According to PBEsol0, TiGeO₄ in I4₁/a has a strong-absorption onset (α = 10 μm⁻¹) of 5.063 eV, a R at 589 nm of 14.67 %, a 589 nm refractive index of 2.242, an extinction coefficient k at 589 nm of 0.000, a 193 nm refractive index of 2.837 and an extinction coefficient k at 193 nm of 1.036.
At the HSE06+D3(BJ) level, Sn4S2Se5Te in P3m1 (remark: doubtful: it includes the strain energy of another functional's geometry) shows a formation enthalpy of -0.4 eV/atom.
According to PET-OMat-S (machine-learned potential), FeNi₄Pt in Amm2 has a cell volume per atom of 12 A^3/atom.
According to PET-OMAD-S (machine-learned potential), Cu₃In in Pmmn has a cell volume per atom of 14 A^3/atom.
At the r2SCAN meta-GGA level, Mg₄RhNiAuAg in R3m (SL with (m, n) = (1, 1)) shows a formation enthalpy of -0.3 eV/atom.
At the PET-OMAD-S (machine-learned potential) level, Al2SbAs in Cmmm (1 + 1 superlattice) shows an arithmetic mean of the Voigt and Reuss shear moduli of 19.74 GPa, a polycrystalline Young's modulus (Hill) of 52.70 GPa, a maximum zone-centre vibrational frequency of the computational cell of 355.6 1/cm, a VRH Poisson's ratio of 0.335, a theoretical Vickers hardness (H_v, empirical model) of 2.981 GPa and a polycrystalline longitudinal elastic wave velocity v_l of 4.556 km s⁻¹.
At the MACE-MPA-0 (machine-learned potential) level, PtGeO in Pca2₁ shows a formation enthalpy of -0.8 eV/atom.
According to SevenNet-0 (machine-learned potential), Nb₂Ta₂AlGa in P6̄m2 (SL with (m, n) = (1, 1)) has a θ_D^el of 201.5 K.
At the WC level, Au3GaTe2Se2 in Fmm2 (1 + 1 superlattice) shows a density of states within about 0.4 eV of the Fermi energy of 0.474 states/eV per atom.
At the HSE06 hybrid DFT level, AgCuIn₂ in P6̄m2 shows a formation enthalpy of 0.0 eV/atom.
At the DFT (PBEsol) level, Rh₃Fe in P6₃/mmc shows a magnetization M of 0.8 Bohr magnetons per atom.
According to r2SCAN meta-GGA, Ti₂HfTaC₂N₂ in Cm (SL with (m, n) = (1, 1)) has a mean interatomic distance between hafnium and its 6 nearest neighbouring atoms of 2.237 Å and a mean interatomic distance between tantalum and its 6 nearest neighbouring atoms of 2.206 Å.
At the HSE06+D3 level, Al2SeSBr2 in Pm shows a mass per unit volume of 3.347 g/cm3, a mean distance to the closest neighbouring atom of 2.277 Å, a unit-cell parameter a of 6.464 Å, a unit-cell edge length b of 3.735 Å, a unit-cell edge length c of 6.674 Å and a lattice angle β of the conventional cell of 90.02 °.
At the r2SCAN meta-GGA level, MoCoNi3 in Cm (remark: doubtful) shows a cell volume per atom of 11 A^3/atom.
At the HSE06 hybrid DFT level, CsScTe₂ in R3̄m shows a m_e* of 0.51 m0.
According to PET-OMAD-S (machine-learned potential), AgSb in Pmma has a cell volume per atom of 22 A^3/atom.
According to r2SCAN meta-GGA, Y₅P in R3̄m has a formation enthalpy of -0.5 eV/atom.
According to r2SCAN meta-GGA, Mg₂Ag₃Hg in P3̄m1 has a cell volume per atom of 18 A^3/atom.
According to DFT (PBEsol), LaAg₂Al₂ in I4/mmm has a cell volume per atom of 21 A^3/atom.
At the PET-OMat-S (machine-learned potential) level, rock-salt HgTe shows a cell volume per atom of 29 A^3/atom. Experimentally, HgTe (F-43m) has a volume of 34.01 Å³/atom (diffraction).
According to r2SCAN meta-GGA, ordered Zr₀.₅Ti₀.₅O₂ in Pmma (SL with (m, n) = (2, 2)) has a cell volume per atom of 12 A^3/atom.
According to DFT (PBEsol), HfNiAuSi₂ in I4̄m2 has a calculated energy band gap of 0.0 eV.
At the r2SCAN meta-GGA level, HfFeZn₂Ag₂ in Imm2 (SL with (m, n) = (1, 1)) shows a magnetization M of 0.3 Bohr magnetons per atom.
According to r2SCAN+rVV10, a sheet of CrSCl has a unit-cell parameter a of 3.419 Å, a mean distance to the closest neighbouring atom of 2.380 Å and a vertical distance between the top and bottom atoms of 2.736 Å.